Calculated properties

rVV10 run on orthorhombic Mo2NbVSe8 (No. 25) finished: volume = 21.5 A^3/atom
MACE-MPA-0 (machine-learned potential) run on rhombohedral CuNbO3 (No. 148) finished: elastic modulus C11 = 219.2 GPa, elastic modulus C12 = 127.2 GPa, elastic modulus C13 = 66.20 GPa, elastic modulus C33 = 114.8 GPa, elastic modulus C44 = -5.02 GPa
rVV10 run on monoclinic C4Se6 (No. 14) finished: lowest ω_opt(Γ) (< 0 if imaginary) = 36.36 cm⁻¹
DFT-r2SCAN run on MnIr4Ge6 (I-42m), on the lattice of MnCo4Ge6 finished: average nearest-neighbour interatomic distance = 2.297 angstrom, avg. NN distance at the Ir site (9 neighbors) = 2.479 angstrom
DFT-HSE06 run on monoclinic Pd6Cu (No. 12) finished: electronic DOS in a window of about ±0.2 eV centered on the Fermi energy = 0.704 states/eV per atom
HSE12s run on trigonal SrFeCr2O8 (No. 164), +1% [11-20] uniaxial strain finished: magnetic moment per atom = 0.33 Bohr magnetons per atom
DFT-r2SCAN run on Hf2ZrGeS8 (Cmmm) finished: electronic DOS in a window of about ±0.4 eV centered on the Fermi energy = 0.192 states/eV per atom
DFT-HSE06 run on cubic Ti7AlN2 (No. 225) finished: electronic DOS in a window of about ±0.2 eV centered on the Fermi energy = 0.854 states/eV per atom
AM05 run on orthorhombic Sc2Se3 (No. 71) (remark: doubtful: it includes the strain energy of another functional's geometry) finished: formation energy = -1.21 eV atom⁻¹
DFT-PBEsol run on cubic NaYCo4O8 (No. 216) finished: effective mass of electrons = 0.99 m₀
EAM (force field) run on triclinic Pt7Co4 (No. 2) (remark: without LO-TO splitting) finished: highest phonon wavenumber at q = 0 (without LO–TO splitting) = 220 cm⁻¹
PBEsol+DMFT run on orthorhombic SrCuO2, +3.38% [001]/[100] shear strain finished: calculated bandgap energy = 1.36 eV; vs experimental value: unstrained SrCuO2 (Cmcm): band gap 1.42 eV (single crystal, 300 K, polarized absorption)